DFT results

With DD-RSH-CAM, we obtain for monoclinic BaSr2CaSe4 in P2/m a computed minimum direct band gap of 3.599 eV.
Calculations on MgTiF6 in Fm-3m with PBEsol yield a computed minimum direct band gap of 4.703 eV.
With PBEsol, we obtain for monoclinic BeCdHgTe3 in Cm a computed minimum direct band gap of 0.710 eV.
With HSE06+D3(BJ), we obtain for 1T-HfSe2 in P-3m1 (-3.6% biaxial strain in the (0001) plane, other dimensions held) a computed minimum direct band gap of 1.835 eV. In experiments on unstrained HfSe2 (1T, P-3m1), the smallest direct gap is 2.02 eV (reflectivity).
With HSE06, we obtain for rhombohedral NaYSSe in R3m a computed minimum direct band gap of 3.783 eV.
With WC, we obtain for cubic Ca3PbF8 in Pm-3m (+0.8% biaxial strain in the (001) plane) a computed minimum direct band gap of 5.545 eV.
Calculations on monoclinic NaLiAu2F8 in C2/m (+3.6% biaxial strain in the (001) plane, other dimensions held) with vdW-DF-cx yield a computed minimum direct band gap of 2.379 eV.
Calculations on SrPtAs2O8 in C2/m (on the lattice of BaPtAs2O8) with GW (G₀W₀@r²SCAN) yield a computed minimum direct band gap of 3.851 eV.
With HSE06+D3(BJ), we obtain for rhombohedral In2Ga2S3Se in R3m a computed minimum direct band gap of 1.690 eV.
Calculations on tetragonal Mg5S4Te in I-4m2 with LDA+SOC yield a computed minimum direct band gap of 1.549 eV.
With r2SCAN, we obtain for BaCaAg2Te2F2 in P4mm (at 3 GPa) a computed minimum direct band gap of 1.992 eV.
With RS-DDH, we obtain for monoclinic InBrI2 in Cm a computed minimum direct band gap of 3.696 eV.
Calculations on orthorhombic Cs2PbSb2 in Ibam with HISS yield a computed minimum direct band gap of 1.176 eV.
With HSE06, we obtain for orthorhombic PtSSe in Pmn2_1 a computed minimum direct band gap of 1.439 eV.
With HSE06, we obtain for trigonal Sn2TiS3Se3 in P3m1 (at 2 GPa) a computed minimum direct band gap of 1.057 eV.
With PBEsol, we obtain for LaAsS2 in P1 (on the lattice of ScAsS2) (remark: doubtful: the gap is so narrow that the bands may be crossed or inverted) a computed minimum direct band gap of 0.135 eV.